Computed values

HSE06 gives Ag16Cd7AuSi8O32 (P1) a calculated bandgap energy of 0.81 eV. r²SCAN predicts that the (10-1) surface of SrAs2S4 (P1) (remark: perhaps lowered by a distortion) has a surface energy of 0.22 J m⁻². r²SCAN predicts that NbFeAl (Amm2) has an E<sub>form</sub> of -0.31 eV per atom. HSE06 gives Cu<sub>2</sub>MgGeTe<sub>4</sub> (I-42m) a calculated bandgap energy of 0.86 eV. r²SCAN gives DyCd<sub>2</sub> (P6/mmm) a B<sub>0</sub> of 62 GPa. r²SCAN gives Na<sub>15</sub>Sn<sub>4</sub> (I-43d) a modulus of elasticity in shear of 9 GPa and a Young's modulus of 22 GPa. r2SCAN, without spin-orbit coupling, over all directions gives PbGe4O9 (C2) an effective mass of electrons of 2.18 m_e. r²SCAN predicts that a Hf<sub>5</sub>Te<sub>4</sub>(210) slab (I4/m) has a surface energy of 0.69 J m⁻². RPBE gives Pd<sub>3</sub>Bi<sub>2</sub>S<sub>2</sub> (C2/m) (remark: on (001)) an EDL capacitance calculated with the RPBE functional of 15.9 μF/cm² and a RPBE potential of zero charge U<sub>PZC</sub> of -0.45 V. r2SCAN+rVV10 gives V<sub>2</sub>O<sub>5</sub> (C2/m) a B<sub>0</sub> of 78 GPa. In the lab, V2O5 (Pmmn) shows a bulk modulus of 50 GPa. r²SCAN gives Mg<sub>2</sub>SiO<sub>4</sub> (R-3) (spin-unpolarized) a mass density of 2.68 g/cm3 and a cohesive energy per atom of 5.81 eV per atom. Measurements on Mg2SiO4 (forsterite, Pnma) find a density of 3.21 g/cm³ (given as specific gravity). r²SCAN gives Pd<sub>3</sub>Pb<sub>2</sub>Se<sub>2</sub> (R-3m) a modulus of elasticity in shear of 19 GPa and a Young's modulus of 52 GPa. r²SCAN gives ZrTiIr (P4/nmm) an E<sub>form</sub> of -0.68 eV per atom. r²SCAN predicts that the (20-1) surface of Ag2Ga2TeS3 (C2) has a surface energy of 0.37 J m⁻². r²SCAN predicts that zinc-blende InP (F-43m) has a V/N of 25.8 Å^3/atom. In experiments on it, the volume is 25.27 Å³/atom (diffraction). DD-RSH-CAM with spin-orbit coupling gives Bi<sub>3</sub>ScO<sub>6</sub> (Ia-3) a calculated energy by which the lowest direct gap exceeds the band gap with the DD-RSH-CAM functional of 0.11 eV. r2SCAN+rVV10 predicts that Sc<sub>5</sub>Sn<sub>2</sub>Bi<sub>2</sub> (Cmce) has a modulus of elasticity in shear of 39 GPa and a Young's modulus of 99 GPa. r²SCAN gives Hf<sub>4</sub>CoBi<sub>2</sub> (I4/mcm) an E<sub>form</sub> of -0.32 eV per atom. a search for surface states (r2SCAN+rVV10) predicts that MgHgSn<sub>2</sub>P<sub>4</sub> (I-4) (face: (1 1 0)) has a calculated part of the energy gap E<sub>g</sub> taken up by surface states of 0.05 eV, a calculated in-gap extent of occupied surface states above the bulk VBM of 0.01 eV and a calculated extension of empty surface states into the gap from the conduction band edge of 0.04 eV. r2SCAN+U gives Na<sub>32</sub>Mn<sub>7</sub>HfO<sub>32</sub> (P1) a V/N of 13.5 Å^3/atom. r2SCAN+rVV10 gives HfVGa (Imma) a magnetic moment per atom of 0.09 μB/atom. the study of doping limits (r2SCAN, against HSE06's band edges) predicts that Zn<sub>2</sub>SnGeP<sub>4</sub> (I-4) has an n-type pinning energy below the CBM of 0.39 eV and an E<sub>pin</sub>(p-type) − E<sub>VBM</sub> of -0.03 eV. r2SCAN+rVV10 predicts that TlPd<sub>2</sub>Te<sub>3</sub> (P-3m1) has a magnetic moment per atom of 0.00 μB/atom. r2SCAN+rVV10 predicts that CdMnI<sub>4</sub> (C2/m) has a mass density of 5.35 g/cm3, an energy relative to the most stable decomposition products of 4 meV/atom and a cohesive energy per atom of 2.50 eV per atom. HSE06 gives Mn<sub>4</sub>RhS<sub>8</sub> (C2/m) a calculated bandgap energy of 0.23 eV. r2SCAN+rVV10 gives TaFeGe (Pnma) a B<sub>0</sub> of 190 GPa. r²SCAN predicts that the (101) facet of orthorhombic Ca2TmCu6Ge6 (#69) has a surface energy of 1.09 J m⁻². r²SCAN predicts that the (110) surface of NaAg23S8F8 (P1) has a surface energy of 0.35 J m⁻². the study of adsorption in HSE06 (starting from r2SCAN's structures) predicts that a face-centered cubic Al(110) slab has a hybrid-DFT (HSE06) adsorption energy for *Cl of -1.671 eV. r²SCAN gives an ErFeIr(013) slab (Imma) a surface energy of 2.00 J m⁻². r²SCAN predicts that the (010) surface of CeHfO4 (C2/c) has an E<sub>ads</sub>(H<sub>2</sub>O) on a metal or metalloid ion of -0.98 eV, an E<sub>ads</sub>(NH<sub>3</sub>) on a metal or metalloid ion of -0.94 eV and an E<sub>ads</sub>(H<sub>2</sub>O) − E<sub>ads</sub>(NH<sub>3</sub>) on a metal or metalloid ion of -0.03 eV. r²SCAN predicts that Na<sub>3</sub>Ba<sub>3</sub>Au<sub>2</sub> (P-62m) has a V/N of 37.4 Å^3/atom.